DFT results

As measured, Ba2BiInSe5 (Cmc21) has a volume of 30.29 Å³/atom (293 K, diffraction). HSE06 hybrid DFT predicts that Ba2BiInSe5 (Cmc21) has a volume per atom of 31.0 Å³ per atom. anisotropic Eliashberg theory in r2SCAN gives C14 Laves phase KNa₂ a superconducting transition temperature from anisotropic Eliashberg theory in r2SCAN, including any correction for spin-orbit coupling of 0.0 K.